orthorhombic AlPt2 (#62) was studied in r2SCAN+rVV10, where its formation energy equals -0.89 eV per atom. In the lab, AlPt2 (Pmma) shows a formation enthalpy of -264 kJ/mol (quoted from the de Boer 1988 and Pretorius 1991 compilations). Zn2NF (P212121) was studied in r2SCAN+rVV10, where its formation energy equals -1.03 eV per atom. hexagonal Rh6SrAs4 (#187) was studied in r2SCAN meta-GGA, where its formation energy equals -0.68 eV per atom. Within r2SCAN meta-GGA, tetragonal In3Ta (#139) is found to have a formation energy of 0.16 eV per atom. tetragonal Be2KSb2 (#139) was studied in r2SCAN meta-GGA, where its formation energy equals -0.20 eV per atom. orthorhombic rubidium tribromide (RbBr3) (#62) was studied in r2SCAN meta-GGA, where its formation energy equals -1.06 eV per atom. When it is measured, the formation enthalpy is -100 kcal/mol (298 K). Within r2SCAN+rVV10, NaLiS (P63/mmc) is found to have a formation energy of -1.36 eV per atom. Within r2SCAN meta-GGA, hexagonal HfBaN2 (#194) is found to have a formation energy of -1.42 eV per atom. triclinic Ti2NdNaO6 (#2) was studied in r2SCAN meta-GGA, where its formation energy equals -3.31 eV per atom. ThFe2SiC (Cmcm) was studied in r2SCAN meta-GGA, where its formation energy equals -0.41 eV per atom. tetragonal In2HgMg2 (#139) was studied in r2SCAN+rVV10, where its formation energy equals -0.13 eV per atom. Within r2SCAN+D4, trigonal GaScBr6 (#149) is found to have a formation energy of -1.40 eV per atom. Within r2SCAN+rVV10, monoclinic bismuth diselenide (BiSe2) (#12) is found to have a formation energy of -0.33 eV per atom. Within r2SCAN meta-GGA, rhombohedral PdIrLi2 (#166) is found to have a formation energy of -0.32 eV per atom. wurtzite lithium fluoride (no spin) was studied in r2SCAN+U, where its formation energy equals -3.15 eV per atom. In experiments on LiF (Fm-3m), the formation enthalpy is -616 kJ/mol (298 K). tetragonal LiRb2SeI (#129) was studied in r2SCAN meta-GGA, where its formation energy equals -1.46 eV per atom. Within r2SCAN meta-GGA, AlB2-type lutetium diboride is found to have a formation energy of -0.77 eV per atom. Within r2SCAN+rVV10, tetragonal ThY2SbO4 (#123) is found to have a formation energy of -3.46 eV per atom. rhombohedral Mo2BaAs2 (#148) was studied in r2SCAN+rVV10, where its formation energy equals -0.66 eV per atom. Within r2SCAN meta-GGA, tetragonal RuLa2N4 (#139) is found to have a formation energy of -0.78 eV per atom. Within r2SCAN meta-GGA, rhombohedral GaSrAsO (#160) is found to have a formation energy of -1.79 eV per atom. hexagonal ReHfSi (#189) was studied in r2SCAN+rVV10, where its formation energy equals -0.85 eV per atom. monoclinic vanadium dioxyfluoride (VO2F) (#9) was studied in r2SCAN+rVV10, where its formation energy equals -2.62 eV per atom. Within DFT (PBEsol), tetragonal sodium thioarsenate (Na3AsS4) (#114) is found to have a formation energy of -0.77 eV per atom. orthorhombic ScGeH (#62) was studied in r2SCAN meta-GGA, where its formation energy equals -0.62 eV per atom. trigonal Ag2PdH2 (#164) was studied in r2SCAN meta-GGA, where its formation energy equals 0.01 eV per atom. trigonal Sn3SeI2Br2 (#164) was studied in r2SCAN+rVV10, where its formation energy equals -0.59 eV per atom. orthorhombic MgGeN2 (Pna21) was studied in r2SCAN meta-GGA, where its formation energy equals -0.73 eV per atom. cubic Rh3Th (#221) was studied in r2SCAN meta-GGA, where its formation energy equals -0.73 eV per atom. Measurements on Rh3Th (Pm-3m) find a formation enthalpy of -241 kJ/mol (high-temperature direct synthesis calorimetry). tetragonal CdAgTaTi2 (#107) was studied in r2SCAN meta-GGA, where its formation energy equals -0.03 eV per atom. Within r2SCAN+rVV10, YCuTe2 (P3m1) is found to have a formation energy of -1.05 eV per atom. monoclinic tritin octafluoride (Sn3F8) (#14) was studied in r2SCAN+rVV10, where its formation energy equals -2.62 eV per atom.